First-principles data

| crystal | symmetry | case | method | calculated energy gap [eV] | measured |
|---|---|---|---|---|---|
| Sr2MgBi2 | Cmc21, orthorhombic | - | HSE06 | 1.0 | - |
| Mg6HfO8 | Fm-3m | on the lattice of Mg6GeO8 | DD-RSH-CAM+SOC | 8.8 | - |
| InTeI | P-1, triclinic | - | optB86b-vdW | 0.9 | - |
| wurtzite ZnO | P63mc | - | DD-r²SCANH | 3.3 | band gap 3.37 eV (powder, 10 K, photoluminescence) |
| CsKPdC2 | P3m1, trigonal | on the lattice of RbKPdC2 | EV93 | 2.0 | - |
| Mg2Pb2SnS5 | R3m, rhombohedral | -2.4% uniaxial strain along [0001] | PBEsol | 0.4 | - |
| silicon carbide | Imm2, orthorhombic | - | GFN1-xTB (tight binding) | 1.1 | SiC (4H polytype, P63mc): band gap 3.26 eV |
| InGaAl2N4 | Amm2 | - | HSE06 | 2.9 | - |
| Ba3LaO4 | C2/m | - | HISS | 0.0 | - |
| SrCa3O4 | Pm-3m, cubic | - | RS-DDH | 6.0 | - |
| BaAl3Si | I4mm, tetragonal | on the lattice of BaGa3Si | PBEsol | 0.0 | - |
| LiCdSBr | P3m1, trigonal | - | v2-sregTM | 2.1 | - |
| CdGePAs | I212121, orthorhombic | - | HSE06 | 1.1 | - |
| LaPtSb | Cmcm, orthorhombic | - | HSE06 | 0.0 | - |
| SrClBr | R-3m, rhombohedral | - | LDA | 4.5 | - |
| La2AgSi3 | P-6m2, hexagonal | - | HSE06 | 0.0 | - |
| BaCaTe2 | R3m, rhombohedral | on the lattice of BaSrTe2 | B3LYP | 2.9 | - |
| MgIn2HfO6 | R3, rhombohedral | - | PBEsol | 2.6 | - |
| MgCuZn2Se4 | I-42m, tetragonal | - | HSE06 | 0.0 | - |
| Ag2In2SeS3 | C2, monoclinic | - | HSE06 | 1.4 | - |
| indium arsenate | Cmcm, orthorhombic | on the lattice of InVO4 | HSE06 | 3.2 | - |
| BVO4 | I-4, tetragonal | - | HSE06 | 4.6 | - |
| GaAl3PAs3 | P3m1, trigonal | - | HSE06 | 2.1 | - |
| Hf2NbBi | P4/mmm | - | HSE06 | 0.0 | - |